Simulation summary

[r2SCAN meta-GGA] KMo2Se2 in P-6m2: ΔHf = -0.81 eV atom⁻¹
[r2SCAN+U] ZnCrF7 in Imma: ΔHf = -2.39 eV atom⁻¹
[HSE06 hybrid DFT] rhombohedral Rb2BaP2O7 in R-3m, #166: calculated energy gap = 5.76 eV
[r2SCAN meta-GGA] orthorhombic GdFe6Ga6 in Immm, #71: net spin moment = 0.47 μB per atom; vs experimental value: Gd0.076923Fe0.461538Ga0.461538 (alloy, Immm): saturation moment per atom 0.34 μB (5 K, SQUID)
[r2SCAN+rVV10] tetragonal Tl4BiO2F3 in P4/nmm, #129: calculated energy gap = 1.30 eV
[r2SCAN meta-GGA] Zr2Pd3AgIn2 in R3m: ΔHf = -0.61 eV atom⁻¹
[r2SCAN meta-GGA] Rb3SbS4 in Cmc21: crystal density = 3.17 g/cm³, decomposition energy ΔEd (compound minus competing phases) = 12 meV atom⁻¹, cohesive energy = 3.14 eV atom⁻¹
[r2SCAN meta-GGA] cubic LiCa2Cd in Fm-3m, #225: atomic volume = 29.0 Å3/atom
[r2SCAN meta-GGA] tetragonal Cs3NiO4 in I-42m, #121: crystal density = 4.76 g/cm³, cohesive energy = 3.37 eV atom⁻¹
[r2SCAN+rVV10] monoclinic Sb3O4Cl in P2/c, #13: crystal density = 5.42 g/cm³, decomposition energy ΔEd (compound minus competing phases) = -5 meV atom⁻¹, cohesive energy = 4.06 eV atom⁻¹
[r2SCAN+rVV10 with independent particles and HSE06's gap, at long wavelengths] rhombohedral Cs3Au3Sb2 in R-3m, #166, gap: HSE06, wavelength: 589, thickness: 500: static refractive index in the independent-particle approximation = 2.83, static birefringence Δn (IPA) = 0.026
[r2SCAN+U] tetragonal CoTiAs2O6 in I-42d, #122: energy gain of the FM state over the most stable alternative spin configuration = -7 meV per magnetic atom
[r2SCAN meta-GGA] tetragonal Sc2TiFeRu4 in I4_1/amd, #141: highest magnetic moment on any atom = 3.32 μB, spontaneous magnetization = 0.00 T, absolute spin polarisation at the Fermi level = 0.0 %, energy gain of the FM state over the most stable alternative spin configuration = -5 meV per magnetic atom
[r2SCAN meta-GGA] tetragonal CaZnH4 in I-42m, #121: net spin moment = 0.00 μB per atom
[r2SCAN+rVV10] orthorhombic BaSF in Cmce, #64: ΔHf = -2.95 eV atom⁻¹
[r2SCAN meta-GGA] tetragonal MgBeH4 in I4_1/amd, #141: crystal density = 1.26 g/cm³, decomposition energy ΔEd (compound minus competing phases) = 6 meV atom⁻¹, cohesive energy = 2.65 eV atom⁻¹
[r2SCAN meta-GGA] orthorhombic CrNi3B4 in Pmc2_1, #26: ΔHf = -0.26 eV atom⁻¹
[r2SCAN meta-GGA] tetragonal GdRuSiH in P4/nmm, #129: bulk modulus B0 = 99 GPa
[HSE06 hybrid DFT] rhombohedral KCrSe2 in R3m, #160: calculated smallest valence-to-conduction band separation at the same k-point = 2.13 eV
[GGA-PBE] rhombohedral Ca2NiZn6 in R-3m, #166: net spin moment = 0.00 μB per atom
[r2SCAN meta-GGA] cubic InCrSe2 in Fd-3m, #227: ΔHf = -0.60 eV atom⁻¹
[r2SCAN+rVV10] FeNi2Pt in P4/mmm: net spin moment = 1.33 μB per atom
[r2SCAN+D4] GeH4 in P212121: atomic volume = 13.4 Å3/atom
[r2SCAN meta-GGA] PaNiOs in Imma, (110) surface, another cut, no spin: specific surface energy = 2.36 J m-2